Computed values

- AgLi (P4/nmm), 2/2 superlattice: r²SCAN ρλ figure of merit for c-axis transport 14.39 10⁻¹⁶ Ω m²
- WC-type NbN, under 1.5 GPa: AM05 (remark: doubtful) c-axis Drude plasma frequency 1.429 eV; vs observed: NbN (Fm-3m): plasma energy 8.89 eV (film, Drude-Lorentz fit to a published dielectric function)
- fluorite-type SrCl2 (Fm-3m), +1% biaxial strain in the (110) plane: GW (G0W0@PBE) calculated energy gap 7.69 eV; vs observed: unstrained SrCl2 (Fm-3m): band gap 7.5 eV
- InNaO2 (R-3m), uniaxial strain ∥ [0001]: +1%: PET-OMat-S (machine-learned potential) energy difference ΔE with respect to the unstrained lattice 0.498 meV atom⁻¹, tension-positive uniaxial stress 1.230 GPa
- AlRuNi (P3m1): GGA-PBEsol mean ρ0 × λ over crystal directions 12.63 10⁻¹⁶ Ω m², resistivity–mean free path product in the basal plane 13.53 10⁻¹⁶ Ω m², ρλ figure of merit for c-axis transport 11.15 10⁻¹⁶ Ω m², Voigt-Reuss-Hill Poisson ratio ν_VRH 0.307, aggregate compressional wave velocity VP 6.433 km/s, transverse elastic wave velocity in the polycrystal 3.396 km/s
- ScAuGe (P63mc): r²SCAN atomic volume 18.7 Å³/atom; vs observed: volume 18.34 Å³/atom (diffraction)
- SnO2 (P-3m1): HSE06@PBE calculated min. direct gap 3.392 eV; vs observed: SnO2 (tetragonal, P42/mnm): band gap 3.6 eV
- VWGe4 (P4/mmm): LDA (VWN) density of states within about 0.2 eV of the Fermi energy 0.380 states/eV per atom